First-principles data

Q: What does HSE06@PBE give for B2PAs (space group #6)?
A: The calculated band-gap energy is 1.8 eV.

Task: estimate the PET-OMat-S (machine-learned potential) result for Fe3Co8Pd (space group #10) ((010)-plane biaxial strain: +1%).
Answer: atomic volume 12 Å³ per atom

Q: What does PBE give for InPS4 (space group #82) (at p = 1 GPa)?
A: The relative change in volume ΔV/V0 is -5.184 %.

Task: estimate the PBE result for Pd3Ni3In2Sb2 (space group #25).
Answer: density of states within about 0.2 eV of the Fermi energy 0.511 states/eV per atom

Q: What does SevenNet-0 (machine-learned potential) give for Mg3CuO4 (space group #10)?
A: The minimum optical phonon frequency ω_min at the Γ point (imaginary modes negative) is -191.2 1/cm.

Q: What does revPBE give for Hg3SSeTe (space group #156) ((0001)-plane biaxial strain: -0.8%)?
A: The calculated band-gap energy is 0.0 eV.

Task: estimate the PBE result for CdZn2Te3 (space group #156) (remark: doubtful).
Answer: one-third of the trace of the high-frequency dielectric tensor 9.174 and direction-averaged n(0) 3.029

Q: What does PET-OMAD-S (machine-learned potential) give for GeHf5N8 (space group F-43m)?
A: The longitudinal wave velocity of the polycrystalline aggregate is 5.860 km/s, the transverse elastic wave velocity in the polycrystal is 3.108 km/s and the Debye temperature ΘD from the average sound velocity is 445.7 K.

Task: estimate the GFN1-xTB (tight binding) result for SiGe (space group #8).
Answer: atomic volume 23 Å³ per atom

Q: What does PBEsol give for HfVSiGe (space group #25) ((001)-plane biaxial strain: +3.6%)?
A: The unit-cell parameter a is 3.068 Å, the cell parameter along the b axis is 8.620 Å, the unit-cell parameter c is 4.930 Å, the D_calc is 8.408 g/cm³, the average nearest-neighbor distance is 2.664 Å and the shortest Hf–neighbor distance in the first coordination shell is 2.883 Å.

Task: estimate the SevenNet-l3i5 (machine-learned potential) result for MnCoNi6 (space group #123) (remark: without LO-TO splitting).
Answer: highest Γ-point phonon frequency 288 1/cm

Task: estimate the AM05 result for GeSi2N4 (space group #11).
Answer: calculated Eg (direct) 3.852 eV

Task: estimate the rev-vdW-DF2 result for FeNbS4 (space group #10) (at p = 3 GPa).
Answer: net magnetic moment μ 0.1 μB/atom

Task: estimate the rev-vdW-DF2 result for TaMo (space group Cmmm).
Answer: density of states within about 0.2 eV of the Fermi energy 0.730 states/eV per atom

Q: What does PBE+D3(BJ) give for cubic aluminum arsenide?
A: The atomic volume is 23 Å³ per atom.
Experiment gives it a volume of 22.67 Å³/atom (diffraction).

Task: estimate the PBEsol result for a nanosheet of molybdenum ditelluride (MoTe2) (uniaxially strained in-plane by +0.8%, normal to a shortest lattice vector).
Answer: average nearest-neighbor distance 2.706 Å, thickness t measured between outermost atomic centres 3.603 Å, shortest Mo–neighbor distance in the first coordination shell 2.706 Å, maximum first-shell Mo–neighbour separation r_max 2.712 Å and in-plane transverse strain -0.163 %

Q: What does EAM (force field) give for MgAg (space group #166) (remark: doubtful: it relaxed to a cell whose proportions differ from the given one's by over 8%)?
A: The Debye temperature ΘD from the average sound velocity is 231.6 K.

Task: estimate the vdW-DF-cx result for AgCo2 (space group P-3m1) (remark: without LO-TO splitting).
Answer: highest Γ-point phonon frequency 290 1/cm

Q: What does PW91 give for NaAs (space group #123)?
A: The density of states within about 0.2 eV of the Fermi energy is 0.294 states/eV per atom and the avg. Fermi velocity vF is 11.03 10⁵ m/s.

Task: estimate the PBEsol result for HfTa2NbC4 (space group #139) ((110)-plane biaxial strain: +0.75%).
Answer: calculated band-gap energy 0.0 eV

Task: estimate the PBEsol result for CuZnCr4O8 (space group #119) ((100)-plane biaxial strain: +1.2%).
Answer: density of states within about 0.4 eV of the Fermi energy 0.358 states/eV per atom, spin polarisation of the electronic states near the Fermi level -7.30 %, maximum spin magnetic moment on a single atom 2.187 μ_B and strain-induced change in total energy 2.213 meV per atom

Q: What does PBE+D3(BJ) give for Be2AsI (space group #156)?
A: The minimum optical phonon frequency ω_min at the Γ point (imaginary modes negative) is 52.03 1/cm, the one-third of the trace of the high-frequency dielectric tensor is 6.650, the direction-averaged n(0) is 2.579 and the birefringence Δn (ne − no) is -0.080.

Task: estimate the PBE result for a nanosheet of HfZrTe2Se2 (+0.8% equibiaxial in-plane strain).
Answer: strain-induced change in total energy 1.154 meV per atom and avg. in-plane σ2D (tension > 0) 0.548 N/m

Q: What does PBE give for indium(III) nitride (InN) (space group #225) (same cell size and shape as PrN)?
A: The avg. Fermi velocity vF is 3.511 10⁵ m/s, the G_VRH is 26.59 GPa, the aggregate Young's modulus Y (VRH) is 64.92 GPa, the elastic stiffness coefficient c11 is 41.30 GPa, the elastic stiffness coefficient c12 is 37.42 GPa and the elastic stiffness coefficient c44 is 79.57 GPa.